Calculations on fluorite-type PtGa2 with PBEsol (remark: without LO-TO splitting) yield a highest phonon wavenumber at q = 0 (without LO–TO splitting) of 174 cm⁻¹.
Calculations on cubic RuCoAl2 in Fm-3m, no. 225 with PET-OMat-S (machine-learned potential) (remark: without LO-TO splitting) yield a highest phonon wavenumber at q = 0 (without LO–TO splitting) of 340 cm⁻¹.
Calculations on orthorhombic W2MoVS8 in Pmm2, no. 25 with GFN1-xTB (tight binding) (remark: without LO-TO splitting) yield a highest phonon wavenumber at q = 0 (without LO–TO splitting) of 435 cm⁻¹.
Calculations on trigonal Al2NP in P3m1, no. 156 with PET-OMat-S (machine-learned potential) (remark: without LO-TO splitting) yield a highest phonon wavenumber at q = 0 (without LO–TO splitting) of 625 cm⁻¹.
With PBE, we obtain for WC-type MoC (remark: without LO-TO splitting) a highest phonon wavenumber at q = 0 (without LO–TO splitting) of 596 cm⁻¹.
Calculations on hexagonal Pt3Ni3GeSi2 in P-6, no. 174 with PET-OMat-S (machine-learned potential) (remark: without LO-TO splitting) yield a highest phonon wavenumber at q = 0 (without LO–TO splitting) of 368 cm⁻¹.
Calculations on orthorhombic Tl6TaNbO8 in Amm2, no. 38 with MACE-MPA-0 (machine-learned potential) (remark: without LO-TO splitting) yield a highest phonon wavenumber at q = 0 (without LO–TO splitting) of 776 cm⁻¹.
Calculations on a sheet of GeSb2S4 with PET-OMat-S (machine-learned potential) (remark: without LO-TO splitting) yield a highest phonon wavenumber at q = 0 (without LO–TO splitting) of 283 cm⁻¹.
With PBE, we obtain for tetragonal Cd2MgWO6 in I4/m, no. 87 (on the lattice of Sr2MgWO6) (remark: without LO-TO splitting) a highest phonon wavenumber at q = 0 (without LO–TO splitting) of 758 cm⁻¹.
With PET-OMAD-S (machine-learned potential), we obtain for orthorhombic NiCdO4 in Imma, no. 74 (remark: without LO-TO splitting) a highest phonon wavenumber at q = 0 (without LO–TO splitting) of 846 cm⁻¹.
Calculations on Rb2NiTe2 in Immm (+3% shear strain between [100] and [010]) with PBE (remark: without LO-TO splitting) yield a highest phonon wavenumber at q = 0 (without LO–TO splitting) of 230 cm⁻¹.
Calculations on tetragonal AgCoAl in I4mm, no. 107 with MACE-MPA-0 (machine-learned potential) (remark: without LO-TO splitting) yield a highest phonon wavenumber at q = 0 (without LO–TO splitting) of 269 cm⁻¹.
Calculations on SiGe in Pmma (+2.4% uniaxial strain along [001]) with Tersoff (force field) (remark: without LO-TO splitting) yield a highest phonon wavenumber at q = 0 (without LO–TO splitting) of 503 cm⁻¹. As measured, Si0.5Ge0.5 (diamond-type random alloy, Fd-3m) has a highest zone-centre phonon of 490 cm⁻¹ (film, 300 K, Raman scattering).
With LDA, we obtain for rhombohedral HfSiC2 in R3m, no. 160 (+3.38% shear strain between [11-20] and [1-100]) (remark: without LO-TO splitting) a highest phonon wavenumber at q = 0 (without LO–TO splitting) of 791 cm⁻¹.
Calculations on orthorhombic CaMgHfGe2 in Cmmm, no. 65 with PBE (remark: doubtful; without LO-TO splitting) yield a highest phonon wavenumber at q = 0 (without LO–TO splitting) of 539 cm⁻¹.
Calculations on α-LiAlO2 in R-3m with LDA (remark: without LO-TO splitting) yield a highest phonon wavenumber at q = 0 (without LO–TO splitting) of 727 cm⁻¹.
Calculations on InGaAsSb in Pmm2 (-0.75% biaxial strain in the (001) plane) with PBEsol (remark: without LO-TO splitting) yield a highest phonon wavenumber at q = 0 (without LO–TO splitting) of 230 cm⁻¹.
With PBE, we obtain for 3R-CuRhO2 (+2.4% biaxial strain in the (0001) plane) (remark: without LO-TO splitting) a highest phonon wavenumber at q = 0 (without LO–TO splitting) of 662 cm⁻¹.
Calculations on hcp Ir with PBEsol (remark: without LO-TO splitting) yield a highest phonon wavenumber at q = 0 (without LO–TO splitting) of 207 cm⁻¹.
Calculations on a 2D form of SnBiSbTe4 (-1.5% biaxial strain in its plane) with PET-OMAD-S (machine-learned potential) (remark: without LO-TO splitting) yield a highest phonon wavenumber at q = 0 (without LO–TO splitting) of 166 cm⁻¹.
With PBEsol, we obtain for orthorhombic Pb2HfTiO6 in Amm2, no. 38 (remark: without LO-TO splitting) a highest phonon wavenumber at q = 0 (without LO–TO splitting) of 792 cm⁻¹.
With PBE, we obtain for cubic SrF2 in Fm-3m, no. 225 (at 6 GPa) (remark: without LO-TO splitting) a highest phonon wavenumber at q = 0 (without LO–TO splitting) of 306 cm⁻¹. In the lab, SrF2 (fluorite, Fm-3m) at ambient pressure shows a highest zone-centre phonon of 383 cm⁻¹ (300 K).
With PBEsol, we obtain for cubic Cs2IBr in Fm-3m, no. 225 (+1.6% biaxial strain in the (001) plane) (remark: without LO-TO splitting) a highest phonon wavenumber at q = 0 (without LO–TO splitting) of 68 cm⁻¹.
With BLYP, we obtain for cubic CdS in F-43m, no. 216 (remark: without LO-TO splitting) a highest phonon wavenumber at q = 0 (without LO–TO splitting) of 202 cm⁻¹. In experiments on CdS (F-43m), the highest zone-centre phonon is 246 cm⁻¹ (film, 4.1 nm, 100 K, in situ resonant Raman).
Calculations on hexagonal HfMoN2 in P-6m2, no. 187 with PBEsol (remark: without LO-TO splitting) yield a highest phonon wavenumber at q = 0 (without LO–TO splitting) of 552 cm⁻¹.
With PET-OMat-S (machine-learned potential), we obtain for rhombohedral Ir3NiSi8 in R-3m, no. 166 (remark: without LO-TO splitting) a highest phonon wavenumber at q = 0 (without LO–TO splitting) of 371 cm⁻¹.
With PBEsol, we obtain for cubic K3As in Fm-3m, no. 225 (remark: without LO-TO splitting) a highest phonon wavenumber at q = 0 (without LO–TO splitting) of 124 cm⁻¹.
With LDA, we obtain for Al3N2P in Imm2 (remark: without LO-TO splitting) a highest phonon wavenumber at q = 0 (without LO–TO splitting) of 665 cm⁻¹.
With PET-OMat-S (machine-learned potential), we obtain for a 2D form of TaS2 (+1.5% biaxial strain in its plane) (remark: without LO-TO splitting) a highest phonon wavenumber at q = 0 (without LO–TO splitting) of 346 cm⁻¹.
With SevenNet-0 (machine-learned potential), we obtain for In2AlBi3 in P3m1 (remark: without LO-TO splitting) a highest phonon wavenumber at q = 0 (without LO–TO splitting) of 215 cm⁻¹.
With PET-OMAD-S (machine-learned potential), we obtain for cubic Sr6N2BiSb in Fm-3m, no. 225 (remark: without LO-TO splitting) a highest phonon wavenumber at q = 0 (without LO–TO splitting) of 412 cm⁻¹.
Calculations on tetragonal CaSc2Ge2 in P4mm, no. 99 with PET-OMAD-S (machine-learned potential) (remark: without LO-TO splitting) yield a highest phonon wavenumber at q = 0 (without LO–TO splitting) of 313 cm⁻¹.